First-principles data

When unstrained Bi2O2Se (tetragonal layered, I4/mmm) is measured, a = 3.88, c = 12.16 Å. According to PBEsol, Bi2O2Se in I4/mmm (-1.6% (001) biaxial strain) has a unit-cell parameter a of 3.812 angstrom, a lattice parameter c of 12.30 angstrom, a theoretical density of 9.828 g/cm³, a mean NN distance of 2.489 angstrom, a smallest first-neighbour distance of bismuth of 2.303 angstrom and a maximum distance from Bi to its first-shell neighbors of 2.303 angstrom.
According to PBEsol, NaLaMn2O6 in P4/mmm (under uniaxial strain of +1.6% in the [110] direction) (remark: not the ground state) has a V/N of 10.7 Å^3/atom.
According to PBEsol, GaAl7P8 in R3m (+1% (11-20) biaxial strain) has a lattice parameter c of 76.50 angstrom, a theoretical density of 2.538 g/cm³, a mean NN distance of 2.373 angstrom, a smallest first-neighbour distance of aluminum of 2.372 angstrom, a maximum distance from Al to its first-shell neighbors of 2.387 angstrom and a perpendicular strain ε⊥ along the (11-20) normal of -0.618 %.
At the rVV10 level, WMoTe4 in P-3m1 shows a modulus of rigidity (Hill average) of 27.73 GPa, an isotropic Young's modulus in the Voigt–Reuss–Hill (VRH) scheme of 67.74 GPa, an elastic constant C11 of 117.3 GPa, an elastic constant C12 of 28.83 GPa and an elastic constant C13 of 14.31 GPa.
According to PBEsol, Fe3Au in Pm-3m has a V/N of 12.7 Å^3/atom.
At the PET-MAD-S 1.6 (machine-learned potential) level, Rb2SiF6 in Fm-3m (under uniaxial strain of +1% in the [111] direction) shows a strain energy of 0.143 meV per atom and an axial stress under uniaxial loading (tensile positive) of 0.281 GPa.
According to PBEsol, RbCuMnS2 in I-4m2 (-1% (100) biaxial strain) has a reciprocal of the direction-averaged inverse hole effective mass of 1.152 mₑ, a largest atomic spin magnetic moment of 3.590 μ_B, a strain energy of 1.175 meV per atom and an average of the two in-plane principal stresses (tension taken as positive) of -0.888 GPa.
According to PBE+D3(BJ), SnO in Pmn2_1 (+1% (010) biaxial strain) has a strain energy of 0.551 meV per atom and an average of the two in-plane principal stresses (tension taken as positive) of 0.683 GPa.
According to LDA, In2Ga3Al3N8 in Pm (Pm ordering, 53% unlike pairs) (remark: doubtful: it includes the strain energy of another functional's geometry) has a formation enthalpy of -0.88 eV/atom.
At the PBE level, PdPtCu6 in Fm-3m shows a V/N of 12.9 Å^3/atom.
According to WC, Ag has a density of states N(E) averaged over approximately EF ± 0.2 eV of 0.276 states/eV per atom and an average vF of 13.88 10⁵ m/s.
According to PBE, HfZrS3O in Amm2 has a density of states N(E) averaged over approximately EF ± 0.2 eV of 0.042 states/eV per atom.
At the PBE+U level, Li2CdCoF7 in Ima2 shows a unit-cell parameter a of 11.25 angstrom, a b of 6.505 angstrom and a lattice parameter c of 7.734 angstrom.
According to PBEsol, In3NSb2 in P3m1 has a formation enthalpy of 0.26 eV/atom.
At the r2SCAN level, an isolated sheet of PbBr2 shows a calculated direct gap Eg,dir of 3.620 eV.
At the PBE level, WSiO4 in F-43m (pressurized to 1.5 GPa) shows a V/N of 22.4 Å^3/atom.